Calculated properties

Task: estimate the r2SCAN result for Sr2CrMoO8 [I-4m2, No. 119] (remark: doubtful).
Answer: conduction-band effective mass 2.19 m0

Task: estimate the GLLB-SC result for BaSrMg4Bi4 [P-3m1].
Answer: conduction-band effective mass 0.07 m0

Task: estimate the PET-OMat-S (machine-learned potential) result for SrNi2GaSi [I4mm].
Answer: compression modulus 63 GPa

Task: estimate the PBEsol result for Heusler FeCo2In [Fm-3m] (+2% uniaxial strain along [111]).
Answer: calculated electronic band gap 0.00 eV

Q: What does PBEsol give for MnGa2SiO6 [P-6m2, No. 187]?
A: The net spin moment is 0.44 μB/atom.

Q: What does r2SCAN give for SnP3 [R-3m]?
A: The V/N is 21.3 Å^3/atom.
In experiments on SnP3 (R-3m), the volume is 20.65 Å³/atom (diffraction).

Task: estimate the LDA result for β-Fe2PO5.
Answer: net spin moment 0.00 μB/atom

Q: What does PBE give for hafnium zirconate [P-4m2, No. 115] (+1% uniaxial strain along [110])?
A: The length of lattice vector a is 3.619 Å, the lattice parameter c is 5.248 Å, the volumetric mass density is 8.063 g/cm³, the nearest-neighbor distance averaged over all atoms is 2.075 Å, the shortest Zr nearest-neighbour distance is 2.080 Å and the maximum first-shell bond length around zirconium is 2.080 Å.

Q: What does HSE06@PBE give for Ga4AlP3As2 [Cm]?
A: The calculated electronic band gap is 2.09 eV.

Task: estimate the PBE result for CaBi2SnO6 [R-3, No. 148] (+1.5% biaxial strain in the (0001) plane) (remark: doubtful).
Answer: reciprocal of the direction-averaged inverse hole effective mass 3.410 m0

Task: estimate the PBE result for silicon(IV) oxide [P6322, No. 182] (-1.2% biaxial strain in the (10-10) plane).
Answer: calculated E_g^dir 5.537 eV
In the lab, unstrained SiO2 (P42/mnm) shows an optical gap of 8.75 eV (single crystal, 290 K, optical absorption threshold).

Task: estimate the PET-OMat-S (machine-learned potential) result for SnAlAsSe [P4/mmm, No. 123].
Answer: C44 27.34 GPa, Voigt-Reuss-Hill Poisson ratio ν_VRH 0.255, longitudinal wave speed c_L in a polycrystal 4.533 km/s, speed of sound (shear waves, polycrystal) 2.600 km/s and Debye temperature from elastic constants 302.8 K

Task: estimate the SevenNet-l3i5 (machine-learned potential) result for Mg2ScNbO6 [P4/mmm, No. 123].
Answer: frequency of the lowest Γ-point optical mode (negative values denote imaginary frequencies) -246.4 cm^-1

Q: What does PET-OMat-S (machine-learned potential) give for LaRh2InBi [I4mm, No. 107] (remark: without LO-TO splitting)?
A: The top zone-centre optical mode is 210 cm^-1.

Task: estimate the SevenNet-0 (machine-learned potential) result for an atomically thin sheet of thallium monoiodide (+1% biaxial strain in its plane).
Answer: frequency of the lowest Γ-point optical mode (negative values denote imaginary frequencies) 17.40 cm^-1

Task: estimate the PBE result for polar orthorhombic hafnium(IV) oxide [Pca21, No. 29].
Answer: calculated E_g^dir 4.511 eV
Experiment gives HfO2 (monoclinic, P21/c) a smallest direct gap of 5.61 eV (powder, 300 K, diffuse reflectance).